Computed values

With PET-OMat-S (machine-learned potential), we obtain for Cd2 Hg2 S3 Se1 (P3m1, trigonal) a C44 of 14.42 GPa, a Hill-averaged Poisson ratio of 0.353, a longitudinal acoustic velocity (polycrystalline average) of 3.418 km/s, a speed of sound (shear waves, polycrystal) of 1.631 km/s and a Debye temperature (elastic) of 180.9 K.

Calculations on Ge1 Mg1 O5 Ti1 (Amm2, orthorhombic) (+3% (100) biaxial strain) with HSEsol yield a calculated E$_{gap}$ of 4.1 eV.

Calculations on the strontium iron hafnium oxide SrFe$_{2}$HfO$_{6}$ (R3, rhombohedral) (+1% (0001) biaxial strain) with optB88-vdW yield a net magnetic moment μ of 0.0 μ_B/atom.

With PBE, we obtain for BaFe2ZrO6 (R3) (remark: doubtful) a m$_{e}$* of 6.46 m_0.

Calculations on Ba2F2ClI (P4mm) (+0.5% uniaxial strain along [110]) with LDA yield a total energy per atom referenced to zero strain of 0.126 meV per atom and a tension-positive uniaxial stress of 0.271 GPa.

With PET-OMAD-S (machine-learned potential), we obtain for ZrSi2N4 (Pm) (+2% uniaxial strain along [100]) a mean atomic volume of 12 Å³/atom.

Experiment gives unstrained LaNbO4 (monoclinic fergusonite, C2/c) a band gap of 4.35 eV (powder, UV-vis diffuse reflectance). With PBE, we obtain for the lanthanum niobium oxide LaNbO$_{4}$ (P$\bar{4}$m2, tetragonal) (lattice fixed to that of LuNbO$_{4}$) a calculated lowest direct band-gap energy E$_{dir}$ of 1.458 eV.

With r2SCAN, we obtain for MgAg$_{2}$ intermetallic (Immm, orthorhombic) (-0.75% uniaxial strain parallel to [001]) a minimum optical phonon frequency ω$_{min}$ at the Γ point (imaginary modes negative) of 105.1 1/cm.

Calculations on a nanosheet of ordered TiS$_{0.5}$Se$_{1.5}$ (lattice fixed to that of Sn$_{2}$SSe$_{3}$) with r2SCAN+rVV10 yield an ionization potential of 6.3 eV.

Calculations on CuAu-ordered GaP$_{0.5}$As$_{0.5}$ (P$\bar{4}$m2, tetragonal) with PET-OMAD-S+D3(BJ) (machine-learned potential) yield a mean atomic volume of 21 Å³/atom.

With PBEsol, we obtain for Mg1 Pb1 S1 Se1 (Pmm2, orthorhombic) a mean atomic volume of 30 Å³/atom.

Calculations on ordered Cd$_{0.25}$Zn$_{0.75}$S (P3m1, trigonal) (+1.2% uniaxial strain parallel to [1$\bar{1}$00]) with PBE yield an orientationally averaged effective hole mass (harmonic average) of 0.487 m_0.

Measurements on SrTiO3 (Pm-3m) find a band gap of 3.2 eV (cubic perovskite). With HSE06, we obtain for cubic SrTiO$_{3}$ (Pm$\bar{3}$m, cubic) a calculated E$_{gap}$ of 3.3 eV.

Calculations on Mo$_{2}$Co intermetallic (Fm$\bar{3}$m, cubic) (at 1.5 GPa) with AM05 yield a mean atomic volume of 15 Å³/atom.

With PBE+D3(BJ), we obtain for romarchite (SnO) (+1.6% (001) biaxial strain) a (001) out-of-plane strain of -1.131 %.

Calculations on the tantalum tungsten molybdenum selenide TaWMo$_{2}$Se$_{8}$ (Cm, monoclinic) (+1.5% uniaxial strain parallel to [001]) with PBE+D3(BJ) yield a longest Mo bond length in the first coordination shell of 2.556 angstrom and a mean lateral strain ε$_{lat}$ of -0.261 %.

With vdW-DF-C09, we obtain for ReSTe (P-6m2) (remark: doubtful: it includes the strain energy of another functional's geometry) an E$_{form}$ of -0.1 eV per atom.

Calculations on Ge7Si (Pmm2) (+1.5% biaxial strain in the (100) plane) with LDA yield a minimum optical phonon frequency ω$_{min}$ at the Γ point (imaginary modes negative) of 78.28 1/cm.

Calculations on KMgBO3 (P63/mmc) with LDA yield an orientationally averaged effective hole mass (harmonic average) of 1.201 m_0.

With optB86b-vdW, we obtain for Ge1 S1 Se1 (P3m1, trigonal) an E$_{form}$ of -0.2 eV per atom.

Calculations on the barium lead hafnium oxide Ba$_{2}$PbHf$_{3}$O$_{9}$ (P4/mmm, tetragonal) with PBEsol (remark: doubtful) yield an E$_{form}$ of -3.1 eV per atom.

With MACE-MPA-0 (machine-learned potential), we obtain for ZnCdSn2O4 (Amm2) (remark: without LO-TO splitting) an ω$_{max}$(Γ) of 472 1/cm.

With MACE-MPA-0+D3(BJ) (machine-learned potential), we obtain for Mo1 Se5 Te3 W3 (Pm, monoclinic) an E$_{form}$ of -0.4 eV per atom.

Calculations on Ga2 S2 Te1 (I4$_{1}$md, tetragonal) with MACE-MPA-0+D3(BJ) (machine-learned potential) yield a mean atomic volume of 26 Å³/atom.

With PBE, we obtain for the tantalum palladium germanide TaPdGe (P$\bar{6}$2m, hexagonal) a mean atomic volume of 16 Å³/atom.

Calculations on In$_{10}$GaSn intermetallic (C2, monoclinic) with PBE yield an E$_{form}$ of 0.0 eV per atom.

Calculations on HfTi2SiO8 (C2/m) with PBE (remark: doubtful) yield a m$_{e}$* of 1.17 m_0.

Calculations on the magnesium tin zinc oxide MgSn$_{3}$Zn$_{2}$O$_{6}$ (Pm, monoclinic) with PBE+D3(BJ) yield a calculated lowest direct band-gap energy E$_{dir}$ of 1.603 eV.

Calculations on cubic ScPb$_{2}$TaO$_{6}$ (Fm$\bar{3}$m, cubic) with LDA yield a calculated E$_{gap}$ of 2.5 eV.

Experimentally, Al0.25Ga0.75N (alloy) has an optical gap of 4.2 eV (film, nanostructure, 10 K, approximate absorption edge, waveguide layer in GaN quantum dot heterostructure, photoluminescence excitation). Calculations on Ga3AlN4 (P3m1) with HSE06@PBE yield a calculated E$_{gap}$ of 3.4 eV.

With LDA, we obtain for Al1 Ge1 H1 Sr1 (P3m1, trigonal) a Debye temperature (elastic) of 402.1 K.

With PBE+U, we obtain for the mercury cobalt niobium oxide Hg$_{2}$CoNb$_{2}$O$_{8}$ (C2/c, monoclinic) a length of lattice vector a of 20.02 angstrom, a b lattice parameter of 6.327 angstrom, a lattice parameter c of 5.398 angstrom and a β angle of the conventional unit cell of 90.80 deg.